Calculated properties

Within DFT (PBE), ordered Ta0.5Nb0.5C [#187] (P-6m2 ordering, 25% unlike pairs) is found to have an atomic volume of 11.6 Å^3/atom.

Within MACE-MPA-0 (machine-learned potential), MnNiGa2 [#225] is found to have an atomic volume of 13.4 Å^3/atom.

In experiments on unstrained La4Ni3O8 (I4/mmm), the volume is 13.72 Å³/atom (diffraction). Within DFT (PBE), trilayer nickelate La-438 (under biaxial strain of -1% in the (001) plane) is found to have an atomic volume of 13.6 Å^3/atom.

Within PET-OMat-S (machine-learned potential), NiCuAl2 [#123] (+2% [001] uniaxial strain) is found to have an atomic volume of 12.6 Å^3/atom.

Within SevenNet-0 (machine-learned potential), ScCu2InO4 [P2/m] (+1% biaxial strain in the (001) plane) is found to have an atomic volume of 13.9 Å^3/atom.

Within PET-OMat-S (machine-learned potential), Pb2Sn2S3Te [#47] is found to have an atomic volume of 28.2 Å^3/atom.

In the lab, Cs2NaYCl6 (Fm-3m) shows a volume of 30.97 Å³/atom (diffraction). Within DFT (PBEsol), dicesium sodium yttrium hexachloride [#139] is found to have an atomic volume of 30.2 Å^3/atom.

ordered CdS0.5Se0.5 [#8] (Cm ordering, 56% unlike pairs) was studied in PET-OMAD-S (machine-learned potential), where its atomic volume equals 26.4 Å^3/atom.

GaBNAs [#187] (under 1 GPa) was studied in PBE+D3(BJ), where its atomic volume equals 16.4 Å^3/atom.

Sr2ZrPbO6 [#123] was studied in DFT (PBEsol), where its atomic volume equals 14.5 Å^3/atom.

Within DFT (PBEsol), Li4BiH4 [#87] is found to have an atomic volume of 10.8 Å^3/atom.

Ti3Mo5N8 [#25] (+1.5% [001] uniaxial strain) was studied in PET-MAD-S 1.6 (machine-learned potential), where its atomic volume equals 10.0 Å^3/atom.

In the lab, Cu2CdSnSe4 (I-42m) shows a volume of 24.26 Å³/atom (diffraction). Within SevenNet-l3i5 (machine-learned potential), stannite copper cadmium tin selenide is found to have an atomic volume of 25.4 Å^3/atom.

L12 Ni3Ge [#221] was studied in optB88-vdW, where its atomic volume equals 11.4 Å^3/atom.

In the lab, PbBr2 (Pnma) shows a volume of 30.34 Å³/atom (diffraction). plumbous bromide [#136] was studied in AM05, where its atomic volume equals 38.8 Å^3/atom.

Zn2GaIn3O8 [R-3m] (+1.2% biaxial strain in the (0001) plane) was studied in PET-OMat-S (machine-learned potential), where its atomic volume equals 12.8 Å^3/atom.

Measurements on NaCrS2 (R-3m) find a volume of 17.67 Å³/atom (4 K, diffraction). Within r2SCAN meta-GGA, O3-type NaCrS2 [R-3m] is found to have an atomic volume of 17.9 Å^3/atom.

Experimentally, unstrained Cs3CoBr5 (I4/mcm) has a volume of 37.39 Å³/atom (diffraction). Cs3CoBr5 [#140] (under biaxial strain of +2% in the (001) plane) was studied in DFT-LDA, where its atomic volume equals 35.6 Å^3/atom.

Within r2SCAN meta-GGA, Nb2CAs MAX phase [P63/mmc] (+1.5% biaxial strain in the (0001) plane) is found to have an atomic volume of 14.6 Å^3/atom.

Nb5C2N3 [#166] (under biaxial strain of -1.2% in the (0001) plane) was studied in SevenNet-l3i5 (machine-learned potential), where its atomic volume equals 11.1 Å^3/atom.

CoNiCu2 [#44] was studied in SevenNet-0 (machine-learned potential), where its atomic volume equals 11.3 Å^3/atom.

Within DFT (PBE), Ta3VO10 [#6] (+1% [100] uniaxial strain) is found to have an atomic volume of 13.8 Å^3/atom.

In the lab, unstrained Al2Cu (I4/mcm) shows a volume of 14.96 Å³/atom (diffraction). Within DFT (PBEsol), fluorite-type Al2Cu [#225] (under biaxial strain of +1.5% in the (001) plane) is found to have an atomic volume of 16.0 Å^3/atom.

Experimentally, ZnO (P63mc) has a volume of 11.90 Å³/atom (293 K, diffraction). zinc monoxide was studied in r2SCAN meta-GGA, where its atomic volume equals 11.8 Å^3/atom.

Within DFT (PBE), Ti2PtPdSi4 [#6] (+2% [010] uniaxial strain) is found to have an atomic volume of 15.0 Å^3/atom.

Within PET-OMat-S (machine-learned potential), Mn2Cu2GeSb [#25] (under biaxial strain of +1% in the (100) plane) is found to have an atomic volume of 15.8 Å^3/atom.

Sr2HgP2 [Ibam] was studied in DFT (PBE), where its atomic volume equals 28.0 Å^3/atom.

LiCo3O4 [Cmmm] (at 20 GPa) was studied in PET-OMat-S (machine-learned potential), where its atomic volume equals 8.2 Å^3/atom.

WTaC2 [R-3m] was studied in DFT-LDA, where its atomic volume equals 10.5 Å^3/atom.

Within GFN1-xTB (tight binding), ordered Ge0.75Sn0.25 [#164] (under biaxial strain of -0.8% in the (0001) plane) is found to have an atomic volume of 26.1 Å^3/atom.

In2SSe2 [#164] (under biaxial strain of -1% in the (0001) plane) was studied in DFT-LDA, where its atomic volume equals 23.6 Å^3/atom.

Within DFT (PBEsol), Li4NbO4 [#87] is found to have an atomic volume of 10.5 Å^3/atom.